Simulation summary

PET-OMAD-S (machine-learned potential) gives cubic ordered RuGa0.5Al0.5 (Fm-3m, no. 225) a K0 of 207 GPa.
RS-DDH gives monoclinic BeCu2BrCl3 (Cm, no. 8) (-0.8% biaxial strain in the (010) plane) a theoretical lowest direct bandgap of 4.895 eV.
DFT-PBEsol predicts that tetragonal MgTlSb (P4/nmm, no. 129) has a K0 of 34 GPa.
hybrid DFT (HSE06) predicts that K2TlCl3 (Immm) has a maximum distance from Tl to its first-shell neighbors of 3.254 Å.
hybrid DFT (HSE06) gives cubic BaCd2 (Fd-3m, no. 227) a DOS near EF (about ±0.2 eV) of 0.807 states/eV per atom.
GW (G0W0 from r2SCAN) gives monoclinic Sr5AsP7 (Cm, no. 8) a theoretical bandgap energy of 1.96 eV.
hybrid DFT (HSE06) predicts that hexagonal ordered Ba0.5Ca0.5O (P63/mmc, no. 194) has an electron effective mass m* of 0.69 m0.
BEEF-vdW predicts that tetragonal KGaTe2 (I-42d, no. 122) (remark: without LO-TO splitting) has a highest optical phonon frequency at Γ of 195 cm-1.
vdW-DF gives chalcopyrite-type zinc silicon phosphide (remark: without LO-TO splitting) a highest optical phonon frequency at Γ of 460 cm-1. Experiment gives it a highest zone-centre phonon of 494 cm⁻¹ (optical phonon spectroscopy).
DFT (LDA) gives cubic Zn2CuAs (Fm-3m, no. 225) an average volume per atom of 14.4 Å3/atom.
DFT (r2SCAN) predicts that rhombohedral CaPbTe2 (R-3m, no. 166) has a theoretical bandgap energy of 1.90 eV.
hybrid DFT (HSE06) gives InAlAsSb (P2221) a theoretical bandgap energy of 0.74 eV.
AM05 gives monoclinic Ba6S5Te (C2/m, no. 12) a formation energy of -1.99 eV per atom.
PET-MAD-S 1.6 (machine-learned potential) predicts that trigonal ScIn2N3 (P3m1, no. 156) (+1% biaxial strain in the (0001) plane) has an average volume per atom of 15.5 Å3/atom.
DFT (r2SCAN) gives tetragonal MgAg2GeS4 (P-42m, no. 111) (remark: without LO-TO splitting) a highest optical phonon frequency at Γ of 362 cm-1.
BEEF-vdW gives tetragonal ordered InP0.8Sb0.2 (I-4m2, no. 119) (-3% biaxial strain in the (001) plane, other dimensions held) a total energy per atom referenced to zero strain of 19.95 meV/atom and a mean in-plane normal stress in the tension-positive convention of -3.960 GPa.
hybrid DFT (HSE06) predicts that tetragonal magnesium telluride (P42/mnm, no. 136) has a theoretical bandgap energy of 3.28 eV. Experimentally, MgTe (F-43m) has a band gap of 3.67 eV (2 K).
LAK predicts that trigonal WNb2AlC2 (P3m1, no. 156) has a DOS near EF (about ±0.4 eV) of 0.400 states/eV per atom.
DFT-PBEsol predicts that Ga3AlN2Sb2 (R3m) (remark: doubtful) has a DOS near EF (about ±0.2 eV) of 0.332 states/eV per atom.
MS2 predicts that tetragonal AgGa3As2Te2 (P-4m2, no. 115) (remark: doubtful: it includes the strain energy of another functional's geometry) has a formation energy of -0.26 eV per atom.
r2SCAN+rVV10 gives orthorhombic HfV3N2 (Amm2, no. 38) a theoretical bandgap energy of 0.00 eV.
DFT (LDA) gives tetragonal calcium selenogallate (I422, no. 97) an average volume per atom of 23.4 Å3/atom. When CaGa2Se4 (Fddd) is measured, the volume is 25.00 Å³/atom (diffraction).
DFT-PBEsol gives MgHg3Se4 (I-42m) (remark: doubtful) a phonon thermal conductivity perpendicular to the c-axis at 300 K of 0.840 W m⁻¹ K⁻¹.
hybrid DFT (HSE06) predicts that tetragonal TiCoAl5 (P4/mmm, no. 123) has an elastic constant C33 of 256.8 GPa, an elastic constant C44 of 74.29 GPa, a ν_VRH of 0.235, a longitudinal wave speed cL in a polycrystal of 7.771 km s⁻¹, a polycrystalline shear wave velocity of 4.571 km s⁻¹ and a Debye temperature from elastic wave velocities of 612.1 K.